rock-salt AgCl [Fm-3m], (001) surface, 5.4 Å film
functional: DFT (LDA)
EA: 4.94 eV
measured: AgCl (Fm-3m): electron affinity 3 eV

Mo2WTaP4 [Pmm2, no. 25]
functional: PET-OMAD-S (machine-learned potential)
bulk modulus B_0: 219 GPa

aluminum antimonide (110), t_film = 8.8 Å
functional: PBEsol+D3
remark: doubtful: it includes the strain energy of another functional's geometry
γ_surf: 0.78 J/m2

Au2Nb3, (001)-cut slab, ca. 8 Å thick
functional: DFT (LDA)
electronic DOS in a window of about ±0.2 eV centered on the Fermi energy: 1.122 states/eV per atom

BiScLi2S4 (010) [C2/m, no. 12], t_film = 3.8 Å
functional: MACE-MPA-0 (machine-learned potential)
γ_surf: 0.37 J/m2

HfZr3O8 [I-42m], neutral Zr vacancy (site 1 of 2), 24-atom cell
functional: DFT (LDA)
net magnetic moment of the simulation cell (spin only): 4 μ_B
maximum site-projected spin moment: 0.580 μ_B

VIr3 [I4/mmm], (100) surface, 9.5 Å film
functional: DFT (r2SCAN)
remark: doubtful: it includes the strain energy of another functional's geometry
γ_surf: 3.34 J/m2

ZrSSe [P3m1, no. 156], atomically thin sheet, 2-layer stack
functional: HSE06@PBE
computed direct gap E_g,dir: 2.328 eV

altaite (lead(II) telluride)
functional: DFT (LDA)
longitudinal wave velocity of the polycrystalline aggregate: 3.230 km s⁻¹
polycrystalline transverse sound velocity: 1.895 km s⁻¹
elastic Debye temperature θ_D: 196.9 K
measured: longitudinal speed of sound 2910 m/s (rock-salt, ultrasonic), transverse speed of sound 1600 m/s (NaCl type), Debye temperature 125 K (cubic, single crystal)

NbTa2Si6 [C222, no. 21]
functional: DFT (PBE)
remark: without LO-TO splitting
top zone-centre optical mode: 397 cm⁻¹

AlGaAsSb [R3m, no. 160]
functional: MACE-MPA-0 (machine-learned potential)
single-crystal elastic constant C44: 24.04 GPa

cobalt, (0001)-cut slab, ca. 10 Å thick
functional: DFT (PBE)
computed bandgap: 0.00 eV

Pb3In3Na2 [Pmmm, no. 47]
functional: PET-OMat-S (machine-learned potential)
volume per atom: 28.3 A^3/atom

YIn3Ga3AlN8 [Pm]
functional: PET-MAD-S 1.6+D3(BJ) (machine-learned potential)
bulk modulus B_0: 158 GPa

WSTe [R3m], sheet, 1 layer
functional: DFT (LDA)
formation energy per atom: -0.47 eV/atom

CaF2-type cobalt disilicide, neutral Vac_Si, 24-atom simulation cell, Si-rich chemical potentials
functional: AM05
remark: doubtful: it includes the strain energy of another functional's geometry
energy of formation: 3.00 eV

SnSi3C4 [P3m1, no. 156]
functional: DFT (PBEsol)
volume per atom: 11.7 A^3/atom

Hg2SSe [P3m1, no. 156]
functional: DFT (PBEsol)
remark: doubtful
single-crystal elastic constant C44: 12.12 GPa
ν (Hill average): 0.381
longitudinal wave velocity of the polycrystalline aggregate: 3.063 km s⁻¹
polycrystalline transverse sound velocity: 1.344 km s⁻¹
elastic Debye temperature θ_D: 150.1 K

InS [P-6m2], sheet, 4 layers
functional: PBE+D3(BJ)
energy of cleavage: 0.30 J/m2

In5P2As2Sb (100) [I-4m2, no. 119], t_film = 6.5 Å
functional: DFT (PBEsol)
EA: 4.62 eV

defect chalcopyrite zinc gallium selenide [I-4, no. 82]
functional: DFT (PBE)
electron band mass: 0.13 m_e

ZnHg2S2Se (11-20) [P3m1, no. 156], t_film = 4.2 Å
functional: DFT (PBE)
γ_surf: 0.10 J/m2

Al3LuO6 [R3, no. 146], neutral Vac_Al (site 1 of 3), relative to the pure elements, supercell of 40 atoms
functional: SevenNet-l3i5 (machine-learned potential)
energy of formation: 10.12 eV

double perovskite WCoBa2O6
functional: DFT (PBEsol)
cell length a: 8.021 Å
measured: a = 8.108 Å (diffraction)

CuBa2O3 (001) [Immm, no. 71], t_film = 6.5 Å
functional: DFT (PBEsol)
γ_surf: 0.45 J/m2

Ni2Ti2SiGe [Pmn2_1, no. 31]
functional: DFT (LDA)
electronic DOS in a window of about ±0.4 eV centered on the Fermi energy: 0.502 states/eV per atom
energy relative to the composition-weighted average of TiNiGe and TiNiSi in their Pnma forms: -0.192 meV/atom

SnSiO4 [P-42_1m, no. 113]
functional: DFT (PBEsol)
computed bandgap: 2.02 eV

CuPt-ordered Ga2PAs (11-20), t_film = 3.9 Å
functional: WC
EA: 3.75 eV

Cd6S5Se [P-3m1, no. 164], As_S (site 2 of 3), 1-in-15 replacement
functional: DFT (PBE)
remark: doubtful
electronic DOS in a window of about ±0.4 eV centered on the Fermi energy: 0.183 states/eV per atom

NiRu3 [Pmmm, no. 47]
functional: DFT (PBEsol)
volume per atom: 12.7 A^3/atom

Au2Ti (001) [I4/mmm, no. 139], t_film = 12.7 Å
functional: DFT (PBEsol)
γ_surf: 1.95 J/m2

In3Se2S [Cm, no. 8]
functional: r2SCAN+D3(BJ)
cell length a: 20.63 Å
lattice parameter b: 3.974 Å
lattice parameter c: 8.658 Å
volumetric mass density: 5.186 g/cm3
average nearest-neighbor distance ⟨d_NN⟩: 2.594 Å
lattice parameter β (conventional cell): 105.4 degrees